Simulation summary

B19 MoIr (Pmma), -1% (001) biaxial strain / vdW-DF2 / mean density of states in a window of roughly ±0.2 eV centred on E<sub>F</sub> 0.797 states/eV per atom / avg. Fermi velocity v<sub>F</sub> 5.053 10⁵ m/s / E<sub>strain</sub> 5.884 meV/atom / avg. in-plane stress (+ = tension) -5.737 GPa
Au1 Ba1 Sr1 Zn1 (R3m) / vdW-DF-cx / mean density of states in a window of roughly ±0.2 eV centred on E<sub>F</sub> 0.861 states/eV per atom / avg. Fermi velocity v<sub>F</sub> 3.662 10⁵ m/s
L21 TiCu<sub>2</sub>Al, +1.5% uniaxial deformation along [110] / vdW-DF2 / mean density of states in a window of roughly ±0.2 eV centred on E<sub>F</sub> 0.488 states/eV per atom / avg. Fermi velocity v<sub>F</sub> 4.362 10⁵ m/s / E<sub>strain</sub> 0.983 meV/atom / uniaxial stress (tension positive) 1.690 GPa
Eu1 La1 Po2 (P4/mmm), +1.5% shear deformation between [001] and [100] / DFT-PBEsol / mean density of states in a window of roughly ±0.2 eV centred on E<sub>F</sub> 0.508 states/eV per atom / avg. Fermi velocity v<sub>F</sub> 5.363 10⁵ m/s / spin polarization near E<sub>F</sub> 15.69 % / maximum local spin moment 6.885 Bohr magnetons / E<sub>strain</sub> 0.286 meV/atom / shear stress component 0.173 GPa
Ag1 Cd1 Cu1 Pb1 Se4 (I-4) / DFT (r2SCAN) / mean density of states in a window of roughly ±0.2 eV centred on E<sub>F</sub> 0.198 states/eV per atom
In1 Ir2 Y2 (Immm), +3% (100) biaxial strain, out-of-plane dimension fixed / MS-PBEl / mean density of states in a window of roughly ±0.2 eV centred on E<sub>F</sub> 0.736 states/eV per atom / E<sub>strain</sub> 27.41 meV/atom / avg. in-plane stress (+ = tension) 6.366 GPa
C2 Ge1 Si7 (R3m), -3% (0001) biaxial strain / OFR2 / mean density of states in a window of roughly ±0.2 eV centred on E<sub>F</sub> 0.136 states/eV per atom / E<sub>strain</sub> 19.09 meV/atom / avg. in-plane stress (+ = tension) -6.072 GPa
Fe1 Hf2 Mn3 (R-3m), +2% uniaxial deformation along [0001] / vdW-DF-cx / mean density of states in a window of roughly ±0.2 eV centred on E<sub>F</sub> 1.004 states/eV per atom / spin polarization near E<sub>F</sub> -4.22 % / maximum local spin moment 1.405 Bohr magnetons
Cu1 La2 N2 (I4/mmm) / hybrid DFT (HSE06) / mean density of states in a window of roughly ±0.2 eV centred on E<sub>F</sub> 0.270 states/eV per atom
fcc gold, under uniaxial strain of +1.5% in the [111] direction, other dimensions fixed / MS0 / mean density of states in a window of roughly ±0.2 eV centred on E<sub>F</sub> 0.283 states/eV per atom / avg. Fermi velocity v<sub>F</sub> 13.46 10⁵ m/s / Drude plasma energy ħω_p averaged over directions 8.988 eV / Drude plasma frequency for light polarized in the basal plane 9.027 eV / intraband plasma energy for polarisation parallel to the c axis 8.910 eV / direction-averaged ρλ 8.347 10⁻¹⁶ Ω m² [measured: unstrained Au (Fm-3m): plasma energy = 8.7 eV, plasma energy = 8.45 eV (Drude fit to optical data), plasma energy = 8.83 eV (optical constants)]
MoP (P-6m2) / DFT (LDA) / mean density of states in a window of roughly ±0.2 eV centred on E<sub>F</sub> 0.379 states/eV per atom / avg. Fermi velocity v<sub>F</sub> 6.384 10⁵ m/s
SrAuSb (P-6m2) / DFT-PBEsol / mean density of states in a window of roughly ±0.2 eV centred on E<sub>F</sub> 0.203 states/eV per atom / arithmetic mean of the Voigt and Reuss shear moduli 29.15 GPa / VRH-averaged elastic modulus E 74.09 GPa / C<sub>11</sub> 129.3 GPa / C<sub>12</sub> 59.44 GPa / C<sub>13</sub> 25.58 GPa